LAK run on InGaAs2 [P1], neutral H interstitial, 24-atom cell finished: calculated widest gap in the density of states around E_F = 0.759 eV, calculated energy separation between the highest filled and lowest empty states = 0.000 eV [expt.: undoped Ga0.5In0.5As (alloy, F-43m): band gap = 0.75 eV]
revPBE run on YSc2Al3N6 [Cm] finished: calculated widest gap in the density of states around E_F = 1.068 eV, calculated energy separation between the highest filled and lowest empty states = 1.068 eV
HSE06+D3(BJ) run on ordered GaTe0.5Se0.5 [P-6m2] finished: calculated widest gap in the density of states around E_F = 0.800 eV, calculated energy separation between the highest filled and lowest empty states = 0.800 eV [expt.: GaTe0.5Se0.5 (alloy, monoclinic, C2/m): band gap = 1.8 eV (nanostructure, photoluminescence)]
HSE run on ScGaAlN3 [Imm2] finished: calculated widest gap in the density of states around E_F = 2.940 eV, calculated energy separation between the highest filled and lowest empty states = 2.940 eV
HSE06@PBE run on ordered Mg0.5Zn0.5O [R3m] finished: calculated widest gap in the density of states around E_F = 3.481 eV, calculated energy separation between the highest filled and lowest empty states = 3.481 eV [expt.: Mg0.5Zn0.5O (alloy): band gap = 4.5 eV (film, metastable solid solution)]
mBJ run on Mg3CTe [Pm-3m] finished: calculated widest gap in the density of states around E_F = 1.398 eV, calculated energy separation between the highest filled and lowest empty states = 1.398 eV
HSEsol run on ordered Ge0.75Si0.25O2 [Cmmm], neutral silicon-on-germanium antisite (Si_Ge) (site 1 of 2), periodic cell with 24 atoms finished: calculated widest gap in the density of states around E_F = 3.726 eV, calculated energy separation between the highest filled and lowest empty states = 3.726 eV
HSE06@PBE run on Zr3Si3N8 [R3] finished: calculated widest gap in the density of states around E_F = 3.858 eV, calculated energy separation between the highest filled and lowest empty states = 3.858 eV